Calculated properties

A neutral In vacancy in In3GaAs4 in P-43m (32-atom cell) was studied in DFT (PBE) (remark: doubtful: the moment doesn't fit the electron count, so bands are partly filled on this k-mesh), where its net spin moment of the cell equals 1.32 μB and its largest spin moment on one atom equals 0.083 μB.

Within HSE06@PBE, the (100) facet of rutile-type ZrO₂ in P4₂/mnm (t_film = 4.9 Å) is found to have an electron affinity of 2.77 eV. When ZrO2 (phase not stated) is measured, the electron affinity is 2.4 eV.

ScNbRu₂Si₂ in Pmn2₁ was studied in PET-OMat-S (machine-learned potential), where its elastic Debye temperature equals 438.4 K.

Within PET-OMAD-S (machine-learned potential), Bi3Sb in Cm is found to have a bulk modulus of 37 GPa.

Within DFT (PBE), the (010) facet of CaF₂ in Pmc2₁ (t_film = 8.3 Å) is found to have a surface energy of 0.63 J/m². As measured, CaF2 (fluorite, Fm-3m) has a surface energy of 0.45 J/m² (controlled cleavage).

Within DFT (PBE), Li substituting for Pd (site 1 of 3) in Pd5Ni in P-3m1 (1 in 20) is found to have a density of states within about 0.4 eV of the Fermi level of 1.382 states/eV per atom, a spin polarisation near the Fermi level of -35.24 % and a largest spin moment on one atom of 0.963 μB.

Within HSE03, ordered GaP₀.₂₅As₀.₇₅ in R3m is found to have a calculated band gap of 1.13 eV. In the lab, GaP0.25As0.75 (alloy, F-43m) shows a band gap of 1.72 eV (film, photoluminescence).

Within DFT (PBE), H incorporated on the O sublattice (next to 2 Zr) in La₄HfZr₃O₁₄ in R3̄m (site fraction 1/28) (remark: doubtful: the cell isn't fully relaxed) is found to have a net spin moment of the cell of 1 μB and a largest spin moment on one atom of 0.101 μB.

Within HSE06@PBE, HfSnS4 in P21 is found to have a calculated band gap of 1.54 eV.

Within DFT (PBEsol), ordered Ga₀.₅Al₀.₅P in R3m is found to have a lattice constant a of 3.857 Å, a lattice constant c of 18.90 Å, a density of 3.246 g/cm³, a mean distance to the nearest neighbour of 2.361 Å and a shortest distance between two atoms of 2.360 Å.

Within DFT (LDA), the (112̄0) facet of ScGa₃C₃ in P6̄m2 (t_film = 3.4 Å) is found to have a density of states within about 0.2 eV of the Fermi level of 0.474 states/eV per atom.

Within DFT (LDA), the (111) surface of In in Im-3m (5.5 Å film) (remark: doubtful) is found to have a density of states at the Fermi level of 0.559 states/eV per atom.

A neutral Al antisite on the As site (next to 1 Al and 3 In) in ordered In₀.₅Al₀.₅As in R3m (32-atom host supercell) was studied in DFT (PBEsol) (remark: doubtful), where its net spin moment of the cell equals 0.133 μB and its largest spin moment on one atom equals 0.011 μB.

Within MACE-MPA-0 (machine-learned potential), Mg₆ZnCdS₈ in P1̄ is found to have a formation energy of -1.18 eV per atom.

Within PET-OMat-S+D3(BJ) (machine-learned potential), a neutral vacant Sc site in CdSc₂O₄ in Fd3̄m (28-atom host supercell, chemical potentials taken from the elemental phases) is found to have a formation energy of 13.36 eV.

Y₂CuGa₈ in Cmmm was studied in r2SCAN+rVV10, where its density of states within about 0.4 eV of the Fermi level equals 0.324 states/eV per atom.

Within DFT (PBE), the (101̄0) facet of ε-TaN in P6̄2m (t_film = 16.3 Å) (remark: doubtful: it includes the strain energy of another functional's geometry) is found to have a surface energy of 2.75 J/m².

The (010) facet of AuAg in Pmmn (t_film = 6.1 Å) was studied in EAM (force field), where its surface energy equals 1.02 J/m².

Within DFT (PBEsol), NbNO in C2/m is found to have a density of 5.090 g/cm³, a mean distance to the nearest neighbour of 1.928 Å, a lattice constant a of 13.02 Å, a lattice constant b of 3.848 Å, a lattice constant c of 6.725 Å and a β of the conventional cell of 107.8 °.

Within PBE+D3(BJ), an isolated sheet of ScNbSe₄ in P2/m (1 ML) is found to have a density of states within about 0.2 eV of the Fermi level of 0.149 states/eV per atom.

Within RPBE, the (101̄0) facet of Ca₂PbF₆ in P3̄m1 (t_film = 10.4 Å) is found to have an ionization energy of 6.40 eV.

Within PET-MAD-S 1.6 (machine-learned potential), the (001) facet of B20 PtAl (t_film = 9.8 Å) is found to have a surface energy of 1.57 J/m².

A neutral Si-on-Pb antisite (next to 1 Si) in a sheet of Pb3SiC2 (24-atom cell) was studied in DFT (PBEsol) (remark: doubtful), where its work function equals 4.63 eV.

Mg₂ZnCuO₄ in Pm was studied in HSEsol, where its calculated band gap equals 0.00 eV.